orthorhombic Ti3HfSi4 (Pmn21, orthorhombic), Pmn21 order with 40% unlike pairs; DFT (PBE); volume 16 Å³ per atom
cubic Hg3NF3 (Pm-3m, cubic); DFT (PBE); volume 16 Å³ per atom
trigonal Te (P3221); r2SCAN+D3(BJ); volume 34 Å³ per atom [lab value: volume 33.94 Å³/atom (diffraction)]
tetragonal RuZrSr2O6 (I4/m, tetragonal), +1% uniaxial strain along [100]; DFT (PBE); volume 13 Å³ per atom
orthorhombic cobaltous chromate (CoCrO4) (Cmcm, orthorhombic), +2.4% biaxial strain in the (010) plane; MACE-MPA-0 (machine-learned potential); volume 13 Å³ per atom [lab value: unstrained CoCrO4 (Cmcm): volume 11.92 Å³/atom (diffraction)]
4H-zinc monosulfide, started as P63mc (form 2); MACE-MPA-0+D3(BJ) (machine-learned potential); volume 20 Å³ per atom [lab value: volume 19.81 Å³/atom (4-layer polytype, diffraction)]
marcasite-type ruthenium diarsenide (Pnnm, orthorhombic); DFT (PBE); volume 17 Å³ per atom [lab value: volume 16.61 Å³/atom (diffraction)]
ferroelectric orthorhombic zirconium(IV) oxide, +1.2% uniaxial strain along [100]; MACE-MPA-0 (machine-learned potential); volume 12 Å³ per atom [lab value: unstrained ZrO2 (Pca21): volume 11.28 Å³/atom (diffraction)]
orthorhombic NbTa3Se16I2 (F222, orthorhombic), -1% uniaxial strain along [001]; PET-OMat-S+D3(BJ) (machine-learned potential); volume 25 Å³ per atom
monoclinic Sb4OSe4Te (Cm, monoclinic); MACE-MPA-0+D3(BJ) (machine-learned potential); volume 26 Å³ per atom
orthorhombic Sn4SSe3 (Pmm2, orthorhombic); rev-vdW-DF2; volume 26 Å³ per atom
orthorhombic Ru3TaO8 (Cmmm, orthorhombic); DFT (PBE); volume 11 Å³ per atom
ZnHgSeTe (R3m); PET-OMat-S (machine-learned potential); volume 30 Å³ per atom
rhombohedral HfPbO2F2 (R3m, rhombohedral); DFT (PBE); volume 14 Å³ per atom
MgSnSb2 (R3m); DFT (LDA); volume 33 Å³ per atom
orthorhombic Ti3HfN4 (Cmmm, orthorhombic); DFT (LDA); volume 10 Å³ per atom
HfO2 (P42/nmc), -1% biaxial strain in the (001) plane; SCAN; volume 11 Å³ per atom [lab value: unstrained HfO2 (P21/c): volume 11.53 Å³/atom (diffraction)]
tetragonal MoWS6 (P4/mmm, tetragonal); DFT (PBE); volume 26 Å³ per atom
ZrTa2 (Fd-3m); PET-OMat-S (machine-learned potential); volume 20 Å³ per atom
stannite-type SnHgCu2Se4; DFT (PBE); volume 26 Å³ per atom [lab value: volume 24.25 Å³/atom (diffraction)]
tetragonal MoCaBa2O6 (I4/m, tetragonal); DFT (PBE); volume 15 Å³ per atom [lab value: MoCaBa2O6 (Fm-3m): volume 14.71 Å³/atom (diffraction)]
monoclinic ZnMg2CdS3Se (Cm, monoclinic), -1.2% biaxial strain in the (001) plane; PBEsol+D3(BJ); volume 22 Å³ per atom
Mg2ZnO3 (C2/m), +0.75% biaxial strain in the (001) plane; MACE-MPA-0 (machine-learned potential); volume 10 Å³ per atom
tetragonal MnLiF4 (I41/amd, tetragonal); PBE+U (remark: not the ground state); volume 12 Å³ per atom